DFT results

Task: estimate the DFT (PBE) result for KNbH3 [Pm-3m] (+2% biaxial strain in the (111) plane).
Answer: a-axis length 4.024 Å, mass per unit volume 3.442 g/cm^3, average nearest-neighbor distance 2.173 Å, d_min(H–first shell) 2.012 Å, distance from hydrogen to the furthest atom in its first coordination sphere 2.012 Å and out-of-plane strain ε_⊥ for the (111) orientation -0.977 %

Q: What does DFT (PBE) give for a 2D form of ZrTaSe4 (+1.6% biaxial strain in its plane)?
A: The average nearest-neighbor distance is 2.642 Å, the thickness between the outermost atoms is 3.234 Å, the d_min(Ta–first shell) is 2.624 Å and the distance from tantalum to the furthest atom in its first coordination sphere is 2.639 Å.

Q: What does vdW-DF-cx give for In4AlAs5 [Cm] (remark: doubtful: it includes the strain energy of another functional's geometry)?
A: The formation energy per atom is -0.25 eV/atom.

Task: estimate the r2SCAN+D3(BJ) result for demicheleite-(I) (BiSI) [Pnma].
Answer: mean atomic volume 31.1 A^3/atom
Experiment gives BiSI (Pnma) a volume of 29.62 Å³/atom (diffraction).

Q: What does optB88-vdW give for TiSi [Fm-3m]?
A: The electronic DOS in a window of about ±0.2 eV centered on the Fermi energy is 0.283 states/eV per atom and the Fermi velocity averaged over the Fermi surface is 3.517 10⁵ m/s.

Q: What does DFT-LDA give for spinel CdAl2O4 (-0.8% uniaxial strain along [001])?
A: The E(ε) − E(0) is 0.230 meV atom⁻¹ and the axial stress under uniaxial loading (tensile positive) is -0.892 GPa.

Q: What does PBE+D3(BJ) give for WMoS3Se [P3m1] (+1.2% biaxial strain in the (0001) plane)?
A: The directionally averaged hole effective mass (harmonic mean) is 0.675 mₑ, the E(ε) − E(0) is 4.029 meV atom⁻¹ and the mean in-plane stress (negative in compression) is 3.170 GPa.

Task: estimate the PBE0@PBE result for K2SeBr6 [Fm-3m] (remark: doubtful: the step to a band edge, which was taken from another method's bands, may not hold here).
Answer: theoretical band gap E_g 2.94 eV

Q: What does PBE0@PBE give for Y2InGaO6 [R3]?
A: The theoretical band gap E_g is 5.22 eV.

Task: estimate the DFT (PBEsol) result for Zr2Ge2SeO [P4mm] (remark: doubtful: it includes the strain energy of another functional's geometry).
Answer: formation energy per atom -1.25 eV/atom

Q: What does DFT (PBE) give for Nb4MnSi [P4/mcc]?
A: The mean atomic volume is 16.5 A^3/atom.

Q: What does DFT (PBE) give for Cs2Li2SiO4 [P-1] (-3.6% biaxial strain in the (100) plane)?
A: The E(ε) − E(0) is 11.27 meV atom⁻¹ and the mean in-plane stress (negative in compression) is -2.963 GPa.

Q: What does SevenNet-0 (machine-learned potential) give for CoNi3Pt8 [Pm-3m]?
A: The formation energy per atom is 0.22 eV/atom.

Task: estimate the PBE+U result for PtMnFeO4 [Imma].
Answer: mean atomic volume 12.3 A^3/atom

Task: estimate the DFT (PBE) result for Cd4Sn2SiGeO12 [R-3].
Answer: mean atomic volume 11.4 A^3/atom

Q: What does vdW-DF-cx give for In2AlP3 [P-3m1]?
A: The electronic DOS in a window of about ±0.2 eV centered on the Fermi energy is 0.502 states/eV per atom.

Q: What does PET-OMat-S (machine-learned potential) give for PtFeCo3Ni3 [P4mm] (-0.5% biaxial strain in the (001) plane)?
A: The mean atomic volume is 11.6 A^3/atom.

Q: What does r2SCAN meta-GGA give for Mg4SnGe [P4/mmm]?
A: The shear modulus (VRH average) is 41.37 GPa, the aggregate Young's modulus Y (VRH) is 97.75 GPa, the elastic stiffness constant C11 is 107.4 GPa, the elastic stiffness constant C12 is 19.86 GPa and the elastic stiffness constant C13 is 25.26 GPa.

Task: estimate the r2SCAN meta-GGA result for HfVO4 [Pmc2_1] (-0.5% uniaxial strain along [001]).
Answer: theoretical band gap E_g 0.00 eV

Task: estimate the PBE+D3(BJ) result for ZrReS4 [P-6m2] (+1% biaxial strain in the (0001) plane).
Answer: electronic DOS in a window of about ±0.2 eV centered on the Fermi energy 0.576 states/eV per atom, E(ε) − E(0) 2.514 meV atom⁻¹ and mean in-plane stress (negative in compression) 2.280 GPa

Task: estimate the DFT (PBE) result for GeSi2O6 [C2] (on the lattice of SnSi2O6).
Answer: total (electronic + ionic) dielectric constant 5.1

Task: estimate the PET-MAD-S 1.6 (machine-learned potential) result for ThTiB4 [Cmmm] (on the lattice of ThVB4) (remark: without LO-TO splitting).
Answer: highest-frequency Γ mode without LO–TO splitting 893 cm-1

Q: What does DFT (PBEsol) give for wurtzite InSb [P63mc] (-0.5% biaxial strain in the (0001) plane)?
A: The a-axis length is 4.577 Å, the unit-cell edge length c is 7.588 Å, the mass per unit volume is 5.708 g/cm^3, the average nearest-neighbor distance is 2.813 Å, the d_min(In–first shell) is 2.813 Å and the distance from indium to the furthest atom in its first coordination sphere is 2.828 Å.
As measured, InSb (P63mc) has a = 4.571, c = 7.522 Å (nanostructure, X-ray diffraction). As measured, unstrained InSb (zincblende, F-43m) has a density of 5780 kg/m³, or 5.78 g/cm³ (298 K).

Task: estimate the DFT (PBEsol) result for pyrite-type TiO2 [Pa-3] (at 3 GPa).
Answer: mean atomic volume 9.4 A^3/atom
In experiments on TiO2 (P42/mnm) at ambient pressure, the volume is 10.41 Å³/atom (diffraction).